Calculated properties

Compound	Space group	System	Functional	Remark	Highest Γ-point phonon frequency [cm⁻¹]	lab value
trigonal ordered Ga0.5Al0.5N	P3m1, no. 156	ε_biax = +1% in the (0001) plane	PBEsol	without LO-TO splitting	692	-
orthorhombic ordered Hf0.75Ti0.25Se2	Pmm2, no. 25	-	PBE	without LO-TO splitting	300	-
orthorhombic Ge5Si	Imm2, no. 44	-1% axial strain in the [100] direction	GFN1-xTB (tight binding)	without LO-TO splitting	318	-
orthorhombic Hg2NaAlAs2	Ibam, no. 72	-	PBE	without LO-TO splitting	319	-
NiAs-type scandium monotelluride	P63/mmc, no. 194	ε_biax = +3% in the (0001) plane	PBEsol	without LO-TO splitting	219	-
rhombohedral boron trisulfide (B2S3)	R-3c, no. 167	-	vdW-DF	without LO-TO splitting	831	-
monoclinic PtRuGeSi	Pm, no. 6	-	SevenNet-l3i5 (machine-learned potential)	without LO-TO splitting	374	-
SnSi2Ge3	Imm2	-1% uniaxial strain along [010]	GFN1-xTB (tight binding)	without LO-TO splitting	356	-
tetragonal lutetium orthotantalate (LuTaO4)	P-4m2, no. 115	-	PBEsol	without LO-TO splitting	675	-
B2 CoGa	Pm-3m, no. 221	-	RPBE	without LO-TO splitting	221	-
Ti2NBr	P-6m2	+2% biaxial strain in the (0001) plane, other dimensions held	PBE	without LO-TO splitting	358	-
zinc-blende gallium mononitride	-	ε_biax = +1.2% in the (110) plane	PBE	without LO-TO splitting	510	unstrained GaN (F-43m): highest zone-centre phonon = 552 cm⁻¹
trigonal elemental selenium (Se)	P3121, no. 152	+1% axial strain in the [0001] direction	optB88-vdW	without LO-TO splitting	193	unstrained Se (trigonal, P3121): highest zone-centre phonon = 237 cm⁻¹ (A1 Raman)
orthorhombic ordered AlSeCl0.5Br0.5	Pmm2, no. 25	-	PBE+D3(BJ)	without LO-TO splitting	385	-
tetradymite-type Sb2SeTe2	R-3m	+1.5% biaxial strain in the (0001) plane, other dimensions held	PBE+D3(BJ)	without LO-TO splitting	175	unstrained Sb2SeTe2 (rhombohedral tetradymite-type, R-3m): highest zone-centre phonon = 168 cm⁻¹ (300 K, polarised micro-Raman)
trigonal SnPtS3Se	P3m1, no. 156	-	PBE+D3(BJ)	without LO-TO splitting	329	-
hexagonal MoFeCo2P2	P-62m, no. 189	-	SevenNet-0 (machine-learned potential)	without LO-TO splitting	406	-
rhombohedral RuCoNi2Si8	R-3m, no. 166	-	MACE-MPA-0 (machine-learned potential)	without LO-TO splitting	343	-
wurtzite boron monophosphide	-	-	PBEsol	without LO-TO splitting	808	BP (zinc blende, F-43m): highest zone-centre phonon = 794 cm⁻¹ (300 K, Raman scattering)
GeI2	-	sheet, on the lattice of SnI2	PET-MAD-S 1.6 (machine-learned potential)	without LO-TO splitting	159	-
tetragonal Ir2RhNiAl4	P4mm, no. 99	-	SevenNet-0 (machine-learned potential)	without LO-TO splitting	403	-
monoclinic ordered SnHg2Se1.5Te1.5	Cm, no. 8	-	MACE-MPA-0 (machine-learned potential)	without LO-TO splitting	134	-
zinc-blende GaP	F-43m	-	SevenNet-l3i5 (machine-learned potential)	without LO-TO splitting	290	highest zone-centre phonon = 367 cm⁻¹ (zinc blende, Raman spectroscopy)
tetragonal TiAlC2	P4/mmm, no. 123	-	r2SCAN	without LO-TO splitting	605	-
rutile germanium(IV) oxide	P42/mnm, no. 136	-1.6% axial strain in the [100] direction	PBEsol	without LO-TO splitting	834	unstrained GeO2 (rutile, P42/mnm): highest zone-centre phonon = 870 cm⁻¹ (single crystal, nonpolarized backscattering Raman)
orthorhombic FePtAuNi	Pmmm, no. 47	-	SevenNet-0 (machine-learned potential)	not the ground state; without LO-TO splitting	167	-
Sn5C3	P-43m	-	LDA	without LO-TO splitting	498	-
MoSSe	-	freestanding sheet, biaxially strained in plane by +2%	PBEsol	without LO-TO splitting	419	-
cubic NbW	Pm-3m, no. 221	-	PBEsol	without LO-TO splitting	236	-
chalcopyrite zinc germanium diarsenide	I-42d, no. 122	+1.5% axial strain in the [001] direction	PET-OMat-S (machine-learned potential)	without LO-TO splitting	255	unstrained ZnGeAs2 (I-42d): highest zone-centre phonon = 276 cm⁻¹ (room-temperature micro-Raman)
trigonal ordered Hg0.5Zn0.5S	P3m1, no. 156	+0.8% axial strain in the [0001] direction	Stillinger-Weber (force field)	without LO-TO splitting	446	-
tetragonal GeSi5	I-4m2, no. 119	-	PBEsol	without LO-TO splitting	495	-